Calculated properties

NiPd in P-6m2; r²SCAN; total magnetic moment per atom: 0.55 Bohr magnetons per atom
NiAlF₅ in C2/m, +1.6% biaxial strain in the (001) plane; HSE; total magnetic moment per atom: 0.00 Bohr magnetons per atom
FeNiSn2 in P6/mmm, at 12 GPa; GGA-PBE; total magnetic moment per atom: 0.37 Bohr magnetons per atom
RuIrCo2 in C2/m; GGA-PBEsol; total magnetic moment per atom: 0.64 Bohr magnetons per atom
V₂STe₂ in P6̄m2, spins ferromagnetic; GGA-PBEsol; total magnetic moment per atom: 0.24 Bohr magnetons per atom
MnTa2O7 in Cm; r²SCAN; total magnetic moment per atom: 0.09 Bohr magnetons per atom
FeNbO₄ in Cmmm, +1% biaxial strain in the (001) plane; GGA-PBEsol (remark: not the ground state); total magnetic moment per atom: 0.82 Bohr magnetons per atom
Mo₂VWS₈ in P6̄m2; LDA; total magnetic moment per atom: 0.00 Bohr magnetons per atom
NiFe in Pmmn; LDA (VWN); total magnetic moment per atom: 1.52 Bohr magnetons per atom [experimental value: Fe0.5Ni0.5 (alloy, Fm-3m): saturation moment per atom = 1.65 μB (magnetisation)]
TiYTa₂O₈ in C2; HSE03; total magnetic moment per atom: 0.08 Bohr magnetons per atom
D03 Cr₃Al in Fm3̄m; GGA-PBE (remark: doubtful); total magnetic moment per atom: 0.73 Bohr magnetons per atom
Ru2FeSn in Fm-3m; GGA-PBEsol; total magnetic moment per atom: 1.02 Bohr magnetons per atom [experimental value: saturation moment per atom = 0.825 μB (Heusler, 77 K, in a field of 7 kOe)]
Gd2O2Te in I4/mmm; WC; total magnetic moment per atom: 2.80 Bohr magnetons per atom
Li₂Ni₃NbO₈ in P6₃mc, -1.5% biaxial strain in the (0001) plane; GGA-PBE; total magnetic moment per atom: 0.21 Bohr magnetons per atom
GdLaRu₄Si₄ in Cmmm, -0.5% biaxial strain in the (010) plane; r²SCAN; total magnetic moment per atom: 0.72 Bohr magnetons per atom
GdMoO4F in P21/c; PBE+U; total magnetic moment per atom: 1.00 Bohr magnetons per atom
TiTaO₄ in Cmc2₁, at 5 GPa; GGA-PBEsol; total magnetic moment per atom: 0.17 Bohr magnetons per atom
RbKV2F10 in Pmc21; PBE+U; total magnetic moment per atom: 0.00 Bohr magnetons per atom
Li₄Co₃OF₈ in Cm, -1% biaxial strain in the (100) plane; WC; total magnetic moment per atom: 0.56 Bohr magnetons per atom
CoPd in Pm-3m; LDA; total magnetic moment per atom: 1.07 Bohr magnetons per atom [experimental value: CoPd (phase not stated): saturation moment per atom = 1.16 μB]
V₃NbS₄Se₄ in P6̄m2; PBE+D3(BJ); total magnetic moment per atom: 0.22 Bohr magnetons per atom
BaMnF₄ in Cmc2₁, spins alternating (001) planes; LDA+U; total magnetic moment per atom: 0.00 Bohr magnetons per atom
VSeTe in P6̄m2, -1.2% biaxial strain in the (0001) plane; LDA; total magnetic moment per atom: 0.23 Bohr magnetons per atom
Sc₂FeAl₃ in R3̄m, on the lattice of Lu2FeAl3; LDA (VWN); total magnetic moment per atom: 0.27 Bohr magnetons per atom